Calculated properties

DFT-HSE06 gives TaLi3O4 (space group Pmn2_1) (7.5 GPa) a calculated direct gap E_g,dir of 5.664 eV. In experiments on TaLi3O4 (alloy, Fm-3m) at ambient pressure, the smallest direct gap is 4.95 eV (diffuse reflectance).
DFT-HSE06 gives CdK2SiTe4 (space group I-42m) (33% unlike-species pairs, I-42m ordering) an E_form of -0.64 eV atom⁻¹.
DFT-PBEsol gives CuSr2O2Cl2 (space group I4/mmm) a cell volume per atom of 17.2 Å³ per atom. Experimentally, it has a volume of 17.63 Å³/atom (diffraction).
WC predicts that Pb3Ge5 (space group R3m) (with the lattice vectors of Sn3Ge5) has an average DOS within approximately ±0.2 eV of the Fermi level of 0.209 states/eV per atom.
PET-MAD-S 1.6 (machine-learned potential) predicts that Al3RhIr2Zr3 (space group P-62m) has a compression modulus of 150 GPa.
PET-MAD-S 1.6+D3(BJ) (machine-learned potential) gives AlGa3Se3S (space group P3m1) a cell volume per atom of 23.7 Å³ per atom.
DD-r2SCANH gives CuPbSeF (space group P4/nmm) a calculated energy band gap of 1.65 eV.
DFT-PBEsol predicts that Zn2Pb2SrBaN4 (space group Amm2) (remark: doubtful: the gap is so narrow that the bands may be inverted) has a hole effective mass (harmonic mean over directions) of 0.259 m0.
DFT-PBEsol predicts that Hf2PbSrO6 (space group Pmma) (67% unlike-species pairs, Pmma ordering) (remark: doubtful) has a strong-absorption edge at α = 10 × 10⁴ cm⁻¹ of 4.099 eV.
DFT-r2SCAN predicts that MnNi3Al2 (space group P-3m1) has a crystallographic density D_x of 6.633 g/cc, an average distance from each atom to its closest neighbor of 2.479 Å, a lattice parameter along the a axis of 4.067 Å, a c of 9.964 Å and a mean distance d_avg of the 8 nearest atoms from the Ni site of 2.491 Å.
DFT-r2SCAN gives Ni9MoAs2 (space group P4/mmm) (+1.2% biaxial strain parallel to (110)) a cell volume per atom of 11.6 Å³ per atom.
EAM (force field) predicts that Co7Ti (space group P-6m2) has an elastic constant C44 of 55.88 GPa, a Poisson's ratio from the Hill-averaged bulk and shear moduli of 0.348, a longitudinal wave velocity of the polycrystalline aggregate of 5.552 km/s, a transverse elastic wave velocity in the polycrystal of 2.679 km/s and a Debye temperature Θ_D from the average sound velocity of 393.1 K.
DFT-HSE06 gives Ca2PbO4 (space group I4/mmm) a cell volume per atom of 15.0 Å³ per atom. Experimentally, Ca2PbO4 (Pbam) has a volume of 13.73 Å³/atom (diffraction).
DFT-r2SCAN predicts that C11b NbSi2 (space group I4/mmm) has a cell volume per atom of 14.7 Å³ per atom. As measured, NbSi2 (P6222) has a volume of 14.60 Å³/atom (diffraction).
DFT (LDA) predicts that MoPbF6 (space group Fm-3m) has a calculated energy band gap of 0.00 eV.
PET-OMat-S (machine-learned potential) predicts that Au9CrSc2 (space group P4/mmm) has an elastic constant C44 of 15.65 GPa, a Poisson's ratio from the Hill-averaged bulk and shear moduli of 0.440, a longitudinal wave velocity of the polycrystalline aggregate of 3.159 km/s, a transverse elastic wave velocity in the polycrystal of 1.034 km/s and a Debye temperature Θ_D from the average sound velocity of 133.2 K.
LAK predicts that AlIn3NP3 (space group P3m1) (remark: doubtful: it includes the strain energy of another functional's geometry) has an E_form of -0.34 eV atom⁻¹.
DFT (LDA) gives oP10-FeB4 (+3% biaxial strain parallel to (001)) an average DOS within approximately ±0.2 eV of the Fermi level of 0.427 states/eV per atom.
DFT-PBEsol gives Sn6AgPt (space group R-3) a cell volume per atom of 24.5 Å³ per atom.
rev-vdW-DF2 gives CrZn2S4 (space group I-42m) an effective mass of electrons of 0.76 m0.
DFT-r2SCAN gives CoPtAgCu (space group Pmm2) an E_form of 0.10 eV atom⁻¹.
DFT-PBEsol predicts that Pt9Cr2Ti (space group P4/mmm) has a total magnetic moment per atom of 0.46 μB per atom.
DFT (LDA) gives LaOs2Hg2C (space group P4/mmm) a compression modulus of 187 GPa.
SCAN gives SiGe7 (space group P-4m2) a calculated energy band gap of 0.39 eV.